Task: estimate the DFT-PBEsol result for TaMoTe4 [P-6m2] (biaxially strained by -1% in the (0001) plane).
Answer: near-Fermi-level density of states (DOS, window half-width ≈ 0.2 eV) 0.588 states/eV per atom

Q: What does DFT-PBEsol give for AlInSc2N4 [R-3m] (uniaxial strain ∥ [0001]: +1%)?
A: The lattice constant a is 3.139 angstrom, the cell parameter along the c axis is 30.67 angstrom, the crystallographic density Dx is 5.478 g/cc, the nearest-neighbor distance averaged over all atoms is 2.194 angstrom, the d_min(Sc–first shell) is 2.212 angstrom and the distance from scandium to the furthest atom in its first coordination sphere is 2.235 angstrom.

Task: estimate the DFT-r2SCAN result for Ta2NiO6 [P-1].
Answer: mh* (harmonic average over directions) 4.831 mₑ and largest local spin magnetic moment μ_spin 1.629 μB
When Ta2NiO6 (tri-rutile, P42/mnm) is measured, the ordered moment is 1.93 μB (for Ni, 2 K, neutron powder diffraction).

Q: What does DFT-PBE give for D019 AlTi3 (remark: without LO-TO splitting)?
A: The maximum zone-center phonon frequency (no LO-TO splitting) is 306 cm-1.

Task: estimate the DFT-PBEsol result for HfSi5N8 [R-3m] (remark: without LO-TO splitting).
Answer: maximum zone-center phonon frequency (no LO-TO splitting) 937 cm-1

Task: estimate the DFT-PBE result for wurtzite AlN [P63mc] (-0.5% uniaxial strain along [0001]).
Answer: computed E_gap 4.18 eV
Experimentally, unstrained AlN (2H, P63mc) has a band gap of 6.2 eV (300 K).

Task: estimate the DFT-PBEsol result for InBPSb [R3m] (pressurized to 3 GPa).
Answer: computed E_gap 0.32 eV

Q: What does DFT-PBE give for Mo2WZrN4 [P2/m] (biaxially strained by -1% in the (010) plane)?
A: The near-Fermi-level density of states (DOS, window half-width ≈ 0.2 eV) is 0.453 states/eV per atom, the energy difference ΔE with respect to the unstrained lattice is 4.103 meV atom⁻¹ and the average in-plane stress (σxx + σyy)/2 (tensile > 0) is -6.356 GPa.

Q: What does WC give for TaVC2 [P4/mmm] (on the lattice of TaNbC2)?
A: The near-Fermi-level density of states (DOS, window half-width ≈ 0.2 eV) is 0.568 states/eV per atom and the average band velocity magnitude at EF is 4.737 10⁵ m/s.

Task: estimate the DFT-r2SCAN result for A15 Nb3Ge [Pm-3n] (biaxially strained by -1% in the (110) plane).
Answer: near-Fermi-level density of states (DOS, window half-width ≈ 0.2 eV) 1.219 states/eV per atom, energy difference ΔE with respect to the unstrained lattice 2.278 meV atom⁻¹ and average in-plane stress (σxx + σyy)/2 (tensile > 0) -2.737 GPa

Q: What does DFT (LDA) give for a 2D sheet of SnZrS4 (uniaxially strained in-plane by +2.4%, normal to a shortest lattice vector)?
A: The conduction band minimum below the vacuum level is 6.59 eV.

Task: estimate the DFT-PBE result for Ni4CoSi10 [C2/m] (uniaxial strain ∥ [010]: +3%).
Answer: lattice constant a 12.68 angstrom, b 3.948 angstrom, cell parameter along the c axis 9.330 angstrom, crystallographic density Dx 4.757 g/cc, nearest-neighbor distance averaged over all atoms 2.331 angstrom and d_min(Si–first shell) 2.312 angstrom

Q: What does DFT-r2SCAN give for a 2D sheet of Sc2Sb4Te9?
A: The conduction band minimum below the vacuum level is 4.14 eV.

Task: estimate the DFT (LDA) result for MgZn2-type Fe2Sc (biaxially strained by +1% in the (0001) plane).
Answer: net magnetization 0.71 μB/atom
Experiment gives Fe2Sc (P63/mmc) a net moment of 0.773 μB/atom (at 4 K, from magnetisation isotherms, on a powder).

Task: estimate the DFT-PBEsol result for orthorhombic perovskite PbBaO3 (uniaxial strain ∥ [100]: +1%).
Answer: mean atomic volume 15.8 A^3/atom
In the lab, unstrained PbBaO3 (Imma) shows a volume of 15.44 Å³/atom (diffraction).

Task: estimate the r2SCAN+rVV10 result for PtSn4Se10 [P-3m1] (uniaxial strain ∥ [11-20]: +1%).
Answer: average transverse strain -0.373 %

Task: estimate the DFT-PBE result for K3Br2I [I4/mmm] (remark: doubtful: it includes the strain energy of another functional's geometry).
Answer: formation enthalpy -1.75 eV atom⁻¹

Task: estimate the rev-vdW-DF2 result for ZrWSe4 [P3m1].
Answer: near-Fermi-level density of states (DOS, window half-width ≈ 0.2 eV) 0.348 states/eV per atom

Task: estimate the DFT-PBE result for Pt3Pd3CoMn [Pmm2] (lattice parameters set to MnCoPd3Ni3 values).
Answer: net magnetization 0.90 μB/atom

Q: What does DFT-r2SCAN give for Li2SiO3 [Cmc21] (biaxially strained by -2.4% in the (100) plane)?
A: The mean atomic volume is 9.4 A^3/atom.
In the lab, unstrained Li2SiO3 (Cmc21) shows a volume of 9.83 Å³/atom (298 K, diffraction).

Task: estimate the BLYP result for ScInN2 [P3m1].
Answer: mean atomic volume 16.0 A^3/atom

Task: estimate the DFT-PBEsol result for NiPtCo [P3m1] (uniaxial strain ∥ [11-20]: +1.5%).
Answer: net magnetization 0.89 μB/atom

Q: What does DFT-r2SCAN give for ZrMo3N2 [Amm2] (pressurized to 15 GPa)?
A: The computed E_gap is 0.00 eV.

Task: estimate the DFT-PBEsol result for Sn2CdBa [Amm2].
Answer: mean atomic volume 33.1 A^3/atom